Calculated properties

HfTa₂C₃ (space group P3̄m1) / DFT-PBE / N(E) within ~0.2 eV of EF 0.271 states/eV per atom
Ti₄ZnPbC₂ (space group P6̄m2), -1% [112̄0] uniaxial strain / DFT-PBE (remark: doubtful: the average over energy may be far from the value at the Fermi level itself, and can even change the other way) / N(E) within ~0.2 eV of EF 0.481 states/eV per atom
Mn₅Pt₂Pd₃ (space group P2/m) / DFT-r2SCAN / N(E) within ~0.2 eV of EF 0.239 states/eV per atom / spin polarization near EF -2.12 % / maximum atom-resolved spin moment 4.148 μB
Ti3S2 (space group R32) / WC (remark: doubtful) / N(E) within ~0.2 eV of EF 0.569 states/eV per atom
SnSi₃C₂Ge₂ (space group Cm), +2% [100] uniaxial strain / DFT (LDA) / N(E) within ~0.2 eV of EF 0.090 states/eV per atom
FePd (space group Pm3̄m), 1.5 GPa / DFT-PBEsol (remark: not the ground state) / N(E) within ~0.2 eV of EF 1.423 states/eV per atom / average vF 2.782 10⁵ m/s / spin polarization near EF -85.89 % / maximum atom-resolved spin moment 3.040 μB [experimental value: FePd (P4/mmm) at ambient pressure: ordered moment 3.01 μB (for Fe, extrapolated from room temperature to 0 K, by neutron diffraction)]
CuCdAsBr, sheet / PBEsol+SOC / N(E) within ~0.2 eV of EF 0.244 states/eV per atom
TiCrC2 (space group R-3m), -0.8% biaxial strain in the (0001) plane / DFT-PBEsol / N(E) within ~0.2 eV of EF 0.448 states/eV per atom / average vF 2.982 10⁵ m/s / total energy per atom referenced to zero strain 2.277 meV atom⁻¹ / direction-averaged in-plane stress σip (positive for tension) -5.249 GPa
hexagonal close-packed Rh, +1% [0001] uniaxial strain / revPBE / N(E) within ~0.2 eV of EF 1.765 states/eV per atom
SnS (space group P6₃/mmc) / LDA (VWN) / N(E) within ~0.2 eV of EF 0.184 states/eV per atom / average vF 5.979 10⁵ m/s
rock-salt ZrN (space group Fm-3m), -0.75% uniaxial strain along [001] / optB88-vdW / N(E) within ~0.2 eV of EF 0.336 states/eV per atom / average vF 10.12 10⁵ m/s / total energy per atom referenced to zero strain 1.071 meV atom⁻¹ / σ (uniaxial, tension positive) -3.884 GPa
CoPtSi₂ (space group P2₁), ε_biax = +0.75% in the (010) plane / DFT-PBE / N(E) within ~0.2 eV of EF 0.405 states/eV per atom / total energy per atom referenced to zero strain 0.640 meV atom⁻¹ / direction-averaged in-plane stress σip (positive for tension) 1.086 GPa
Hf₂W₂N₅ (space group C2/m) / SCAN / N(E) within ~0.2 eV of EF 0.195 states/eV per atom
beta-MgPd₃ (space group Pm3̄m) / DFT (LDA) / N(E) within ~0.2 eV of EF 0.910 states/eV per atom
MgIn₂O₄ (space group I4/mmm), in the MgLa₂O₄ lattice / DFT-PBE (remark: doubtful) / N(E) within ~0.2 eV of EF 0.066 states/eV per atom
ordered TiSi₀.₅Ge₀.₅ (space group C2/m), (010) in-plane biaxial strain of -3.6%, no out-of-plane cell relaxation / DFT-PBE / N(E) within ~0.2 eV of EF 0.482 states/eV per atom / total energy per atom referenced to zero strain 38.17 meV atom⁻¹ / direction-averaged in-plane stress σip (positive for tension) -11.99 GPa